DFT results

ordered Sr₀.₇₅Ca₀.₂₅O [Pm-3m] by r2SCAN0 => calculated least direct gap 5.93 eV, density 4.70 g/cm³, energy above competing phases 37 meV/atom
cubic ZrAl₃ (221) by DFT-r2SCAN => work function 4.16 eV; vs measured: ZrAl3 (phase not stated): work function = 3.31 eV (1400 K, approximate)
pre-perovskite PbTiO3 [I4/m] by DFT-HSE06 => volume 14.8 Å³ per atom; vs measured: volume = 14.65 Å³/atom (293 K, diffraction)
Sr₂Pd₂Sn [C2/c] by r2SCAN+rVV10 => formation energy -0.76 eV per atom
ordered NiGe₀.₁₂₅Si₀.₈₇₅ (1-11) [P-1], no spin by DFT-r2SCAN => work function 4.67 eV
LiCuGa2Te4 [I-4] by DFT-HSE06 => magnetic moment 0.00 μB per atom
wurtzite-derived Mg₂SbN₃ by HSE06+D3 => calculated least direct gap 2.90 eV, calculated band gap with spin-orbit coupling 2.91 eV, density 4.52 g/cm³, energy above competing phases 89 meV/atom
Hg3(BO3)(PO4) [Pna21] by DFT-r2SCAN => electronic permittivity by r2SCAN 4.06
Sc₃SiS₂ [Immm] by r2SCAN+rVV10 => calculated band gap 0.00 eV
Ag₂CdGeTe₄ [I-4] by DFT-HSE06 => volume 32.5 Å³ per atom
Co2VGe [Fm-3m], (110) surface by DFT-r2SCAN => work function 4.55 eV
TaVW [I4mm] by DFT-r2SCAN => density 14.67 g/cm³, cohesive energy 6.91 eV/atom, states at Fermi level 1.022 per eV per atom